{"formula": "rhombohedral LuH2Br", "sg": "R-3m, No. 166", "xc": "r²SCAN+rVV10", "mean atomic volume [Å3/atom]": 14.5}
{"formula": "hexagonal KF2H", "sg": "P6_3/mmc, No. 194", "xc": "TM", "mean atomic volume [Å3/atom]": 16.8, "expt.": "KF2H (I4/mcm): volume 13.68 Å³/atom (diffraction)"}